Within r2SCAN, MnAl [#123] (uniaxial [110] strain of +3%) is found to have an atomic volume of 13.6 Å3/atom.
Within PBEsol, Ta<sub>2</sub>Al<sub>3</sub> [#63] (under an applied pressure of 15 GPa) is found to have an atomic volume of 14.9 Å3/atom.
Sr<sub>2</sub>S<sub>3</sub> [#2] was studied in AM05, where its atomic volume equals 25.7 Å3/atom.
tetragonal LaVO4 [I41/amd] (-2% uniaxial strain along [100]) was studied in SevenNet-l3i5 (machine-learned potential), where its atomic volume equals 15.4 Å3/atom. In experiments on unstrained LaVO4 (P21/c), the volume is 13.91 Å³/atom (diffraction).